Calculated properties

[PET-MAD-S 1.6 (machine-learned potential)] L12 LaPd3 in Pm-3m, -1% biaxial strain in the (001) plane: V/N = 18.3 Å3/atom; vs experiment: unstrained LaPd3 (Pm-3m): volume = 18.98 Å³/atom (diffraction)
[GGA-PBEsol] Co₃Ni₃Cd₂C₂ in P4mm, under biaxial strain of +1.5% in the (110) plane: magnetic moment = 0.11 μB/atom
[PBE+U] Ba₂FeNbO₆ in P4/mmm, ordered, space group P4/mmm, 67% unlike pairs: largest atomic spin magnetic moment = 4.304 Bohr magnetons
[rev-vdW-DF2] 1T-NbTe₂ in P-3m1: incompressibility = 37 GPa